DFT results

monoclinic Pb2Sn6Se7S (space group Cm), +2% biaxial strain in the (010) plane; r2SCAN+rVV10; V/N: 28 A^3/atom
cubic Ru2CoSi (space group F-43m); optPBE-vdW; frequency of the lowest Γ-point optical mode (negative values denote imaginary frequencies): 169.5 1/cm
tetragonal Sr2HfTiO6 (space group P4/mmm), at 10 GPa; r2SCAN+D3(BJ)-ATM; V/N: 12 A^3/atom
Li2CsICl2 (space group I-42m); r2SCAN; formation enthalpy: -1.9 eV/atom
tetragonal WRuNi2 (space group I4/mmm); PET-OMat-S (machine-learned potential); formation enthalpy: 0.0 eV/atom
monoclinic C18H12 (space group C2/c), at 0.5 GPa; rVV10; directional harmonic mean hole mass ⟨1/mh*⟩⁻¹: 1.741 m₀
orthorhombic Cd4MgZnSe4Te2 (space group Pmm2), at 3 GPa; mTASK; computed band gap: 2.4 eV
Cu2Sb-type manganese aluminum germanide (space group P4/nmm); r2SCAN (remark: doubtful: it includes the strain energy of another functional's geometry); formation enthalpy: -0.2 eV/atom
RbKCuP (space group P21/m); PET-OMat-S (machine-learned potential); formation enthalpy: -0.3 eV/atom
tetragonal Li4Sr4Bi3Sb (space group I4mm), -0.75% uniaxial strain along [100]; PBEsol; V/N: 28 A^3/atom
NaInPH (space group P63mc); PBEsol; V/N: 20 A^3/atom
β-gallium(III) selenide (space group Cc), +0.5% uniaxial strain along [010]; M05-2X; computed band gap: 4.7 eV [measured: unstrained Ga2Se3 (Cc): band gap = 2.28 eV (optical absorption edge)]
orthorhombic Y4PbPTe2 (space group Imma); r2SCAN+rVV10; formation enthalpy: -1.4 eV/atom
hexagonal Ta4SnC2As (space group P-6m2); HSE06; V/N: 15 A^3/atom
monoclinic niobium oxide dibromide (space group C2/m); LDA (remark: doubtful: it includes the strain energy of another functional's geometry); formation enthalpy: -2.0 eV/atom
monoclinic CuTa2W5 (space group Pm); r2SCAN; formation enthalpy: 0.1 eV/atom